[RPA] AlI3 in P21/c, on the r2SCAN+rVV10 structure: energy of formation = -0.83 eV per atom [measured: formation enthalpy -313.8 kJ/mol (298 K)]
[optB86b-vdW] cubic Laves phase TmPt2: energy of formation = -1.12 eV per atom
[PBE] Ba2YInTe5 in Cmc21, #36: energy of formation = -1.33 eV per atom
[PBEsol] CePt in Cmcm, #63: energy of formation = -0.97 eV per atom [measured: formation enthalpy -207.6 kJ/mol (298 K, high temperature calorimetry)]
[r2SCANh] Ba2HgS5 in Pnma: energy of formation = -1.39 eV per atom
[r2SCAN+D3] CdMoTeO6 in P-421m, #113 (remark: D3 may have made this false): energy of formation = -1.67 eV per atom
[r2SCAN+D4] Ba2TiGe2O8 in Cmm2, #35: energy of formation = -2.73 eV per atom
[BEEF-vdW] ferroelectric LiTaO3: energy of formation = -2.73 eV per atom [measured: formation enthalpy -1416 kJ/mol, or -2.935 eV/atom (rhombohedral, powder, 298 K, oxide melt solution calorimetry with thermochemical cycle)]
[PBEsol] TiN: energy of formation = -1.94 eV per atom [measured: formation enthalpy -336.2 kJ/mol (B1, 298 K)]
[vdW-DF2] CsCl-type LaAg: energy of formation = -0.38 eV per atom
[optB88-vdW] Th3P4-type La3Se4: energy of formation = -2.11 eV per atom [measured: formation enthalpy -1340 kJ/mol (298 K)]
[LDA] rhombohedral perovskite CsGeI3: energy of formation = -0.84 eV per atom
[PBEsol] akermanite Ca2MgSi2O7: energy of formation = -3.03 eV per atom [measured: formation enthalpy -3864.8 kJ/mol (akermanite, 298 K)]
[PBEsol] ZnSnSb2 in I-42d, #122: energy of formation = -0.01 eV per atom
[RPBE] 1T-FeI2: energy of formation = -0.12 eV per atom [measured: formation enthalpy -24.2 kcal/mol (298 K)]
[MS2] HoIr in Pm-3m, #221: energy of formation = -0.76 eV per atom [measured: formation enthalpy -161 kJ/mol (298 K, high temperature calorimetry)]
[RPBE] C15 HfMo2: energy of formation = -0.17 eV per atom [measured: formation enthalpy -19.2 kJ/mol (powder, high-temperature direct synthesis calorimetry)]
[vdW-DF3-opt2] alpha-PdSn2: energy of formation = -0.39 eV per atom [measured: formation enthalpy -150 kJ/mol (at 300 K, by direct drop calorimetry)]
[HSE06] LiSrAl3N4 in P-1, #2: energy of formation = -1.24 eV per atom
[revPBE] WB4 in P63/mmc: energy of formation = -0.23 eV per atom
[r2SCANh] C15 CaAl2 in Fd-3m, #227: energy of formation = -0.36 eV per atom [measured: formation enthalpy -100 kJ/mol]
[PBE] RbY(TeO3)2 in Pnma, #62: energy of formation = -1.88 eV per atom
[MS2] c-BN: energy of formation = -1.30 eV per atom [measured: formation enthalpy -266.8 kJ/mol (cubic (c-BN), 298 K, fluorine combustion calorimetry)]
[HSEsol] rock-salt VN: energy of formation = -1.40 eV per atom [measured: formation enthalpy -217.1 kJ/mol (fcc)]
[r2SCAN+D4] scheelite SrWO4 in I41/a: energy of formation = -2.92 eV per atom [measured: formation enthalpy -1639 kJ/mol (298 K, Barin's thermochemical tables)]
[revTPSS] Hg7InS6Cl5 in P-1, #2: energy of formation = -0.45 eV per atom
[r2SCAN0] NaInSe2 in R-3m, #166: energy of formation = -1.08 eV per atom
[LDA] FeB-type YPt: energy of formation = -1.26 eV per atom [measured: formation enthalpy -208 kJ/mol (powder, direct synthesis calorimetry at 1473 K)]
[revPBE+D3] Ce2O3 in P-3m1, #164: energy of formation = -3.22 eV per atom [measured: formation enthalpy -1820 kJ/mol (La2O3 type, 298 K)]
[rev-vdW-DF2] Heusler Ru2HfSn: energy of formation = -0.61 eV per atom
[BLYP] CrP4 in C2/c, #15: energy of formation = -0.19 eV per atom
[revPBE+D3] VMoO5 in P4/n (remark: D3 may have made this false): energy of formation = -2.00 eV per atom